We ran r²SCANh on Ba2TbNbO6 (I4/m, tetragonal) and found that its static k value is 41. In experiments on Ba(Tb0.5Nb0.5)O3 (alloy), the static permittivity is 39 (ceramic, microwave frequency).
We ran MS2 on B2 TiOs (Pm-3m) and found that its cell volume per atom is 14 A^3/atom. Measurements on it find a volume of 14.47 Å³/atom (diffraction).
We ran r²SCAN0 on YB4 (P4/mbm, tetragonal) and found that its lattice parameter a is 7.082 angstrom and its lattice constant c is 4.008 angstrom. When it is measured, a = 7.11, c = 4.019 Å (tetragonal).
When oldhamite (CaS) is calculated with r²SCANh (remark: of the electrons alone, at long wavelengths), the index of refraction is 2.10 and the birefringence Δn is 0.000.
When pyrite-type MnSe2 (Pa-3, cubic) is calculated with r²SCAN+D3 (remark: D3 may have made this false), the cell volume per atom is 21 A^3/atom. When MnSe2 (Pa-3) is measured, the volume is 22.02 Å³/atom (diffraction).
When zircon-type LuVO4 is calculated with PET-MAD, harmonic, on a structure that the potential relaxed and DFT didn't (remark: without LO-TO splitting), the highest Γ-point phonon frequency is 886 1/cm. Experiment gives it a highest zone-centre phonon of 901 cm⁻¹ (Raman).
We ran r²SCAN+D4 on Co2Al5 (P63/mmc, hexagonal) and found that its longitudinal acoustic velocity (v_L) is 7.78 km/s, its shear sound velocity is 4.66 km/s and its characteristic Debye temperature Θ is 646 K. In experiments on it, the Debye temperature is 601 K (single crystal, calorimetric, relaxation calorimetry).
When Ru2MnGe (Fm-3m, cubic) is calculated with vdW-DF3-opt2 (remark: in its own antiferromagnetic order), the magnetic moment is 0.0 μB per atom.
When Pb4V2O4(Se2O5)(SeO3)4 (Fdd2, orthorhombic) is calculated with SCAN, the E_f is -1.4 eV per atom.
We ran PBE on pyrochlore Y2Ti2O7 and found that its E_f is -3.3 eV per atom. Experiment gives it a formation enthalpy of -3874 kJ/mol (298 K).
We ran r²SCAN+rVV10 on B2 CsBr and found that its ω_max(Γ) with LO-TO splitting is 116 1/cm and its LO(Γ) frequency is 116 1/cm. When it is measured, the zone-centre LO phonon is 112 cm⁻¹ (infrared reflectivity oscillator fit).
When TiCl4 (P21/c, monoclinic) is calculated with LAK, the cell volume per atom is 29 A^3/atom. Experiment gives it a volume of 29.62 Å³/atom (150 K, diffraction).
When rhombohedral Sb2Te3 (R-3m) is calculated with optB86b-vdW, the longitudinal acoustic velocity (v_L) is 3.18 km/s, the shear sound velocity is 1.86 km/s and the characteristic Debye temperature Θ is 184 K. In experiments on it, the longitudinal speed of sound is 2.95 km/s (polycrystal, 300 K, resonant ultrasound), the transverse speed of sound is 1.75 km/s (polycrystal, 300 K, resonant ultrasound) and the Debye temperature is 160 K (trigonal, 80 K).
We ran B3LYP on SnP2S6 (R3) (remark: it relaxed far from the starting structure) and found that its E_f is -0.3 eV per atom.
We ran PBEsol on gamma-Ni31Si12 and found that its Ni spin moment is 0.00 Bohr magnetons.
We ran B3LYP on Na2Ti6O13 (C2/m, monoclinic) and found that its calculated bandgap is 4.9 eV. In experiments on Na2Ti6O13 (C2/m), the band gap is 3.5 eV (powder).
When yellow-phase CsSnI3 (Pnma) is calculated with LAK, the cell volume per atom is 47 A^3/atom. In experiments on CsSnI3 (Pnma), the volume is 43.59 Å³/atom (300 K, diffraction).
We ran rVV10 on Sr2CaWO6 (P21/c, monoclinic) and found that its calculated minimum direct band gap is 3.12 eV. As measured, Sr2CaWO6 (P21/c) has a band gap of 3.51 eV (double perovskite, powder, optical gap quoted from earlier work).
When Cd4As2I3 (Pa-3, cubic) (geometry: r2SCAN-rVV10) is calculated with G₀W₀@r²SCAN, plus r²SCAN's shift by spin-orbit coupling, the calculated minimum direct band gap is 2.31 eV.
We ran HSE06, corrected for spin-orbit coupling on Bi7O5F11 (C2, monoclinic) (remark: it relaxed far from the starting structure) and found that its calculated minimum direct band gap is 4.78 eV. Experimentally, it has a band gap of 4.05 eV (UV-vis diffuse reflectance).
When LaNi12B6 (Cmc21, orthorhombic) is calculated with r²SCAN0, the Ni spin moment is 0.70 Bohr magnetons.
We ran rVV10 on half-Heusler TiPtSn and found that its lattice parameter a is 6.278 angstrom. Experimentally, it has a = 6.16 Å (diffraction).
We ran PBE0 on monoclinic CsH2PO4 (P21/m, monoclinic) and found that its single-crystal elastic constant C33 is 30.5 GPa, its single-crystal elastic constant C44 is 10.0 GPa and its single-crystal elastic constant C66 is 5.5 GPa.
We ran B3LYP on eulytite-type Bi4Ge3O12 and found that its E_f is -1.5 eV per atom.
We ran r²SCAN0 on CdI2-type GeI2 (P-3m1) (on the r2SCAN+rVV10 structure) and found that its calculated bandgap is 3.4 eV. Experiment gives it a band gap of 2.59 eV (optical measurement).
We ran r²SCAN+D3, with HSE06's ε∞ on CdCl2-type CoCl2 (remark: D3 may have made this false) and found that its static k value is 5.
We ran rev-vdW-DF2 on celestine (SrSO4) and found that its E_f is -2.3 eV per atom. Experiment gives it a formation enthalpy of -1444.7 kJ/mol, or -2.4956 eV/atom (298 K).
When D022 TiAl3 is calculated with RPBE, the cell volume per atom is 16 A^3/atom.
We ran PBE+D3 on CdCl2-type MnCl2 (remark: D3 may have made this false) and found that its lattice parameter a is 3.639 angstrom and its lattice constant c is 17.502 angstrom. Experimentally, MnCl2 (R-3m) has a = 3.711 Å (hexagonal).
When antifluorite Be2B (Fm-3m, cubic) is calculated with r²SCANh, the E_f is 0.1 eV per atom. Experiment gives it a formation enthalpy of -16.7 kcal/mol, or -0.241 eV/atom (298 K).
When B2 PdIn is calculated with B3LYP, the characteristic Debye temperature Θ is 186 K.
We ran vdW-DF-cx on rocksalt LiCl (Fm-3m, cubic) and found that its longitudinal acoustic velocity (v_L) is 5.62 km/s, its shear sound velocity is 3.39 km/s and its characteristic Debye temperature Θ is 437 K. Measurements on LiCl (Fm-3m) find a longitudinal speed of sound of 5.273 km/s (rock salt, 295 K, Hill average of single-crystal constants, ultrasonic pulse), a transverse speed of sound of 3.052 km/s (rock salt, 295 K, Hill average of single-crystal constants, ultrasonic pulse) and a Debye temperature of 422 K (calorimetric, limit T to 0 K).